Computed values

When magnesium tin nitride (No. 156) (pressurized to 12 GPa) is calculated with HSE, the calculated band gap is 1.11 eV. As measured, MgSnN2 (alloy, Fm-3m) at ambient pressure has a band gap of 2.3 eV. We ran optB86b-vdW on NaMgAs (No. 129) ((001) plane strained biaxially by -2.25%) and found that its calculated band gap is 1.11 eV. When CdCoF4 (Cmmm) (spins alternating (001) planes) is calculated with rSCAN, the calculated band gap is 1.55 eV. When InAlNSb (No. 160) (-1.5% axial strain in the [1-100] direction) is calculated with GGA-PBE, the calculated band gap is 0.00 eV.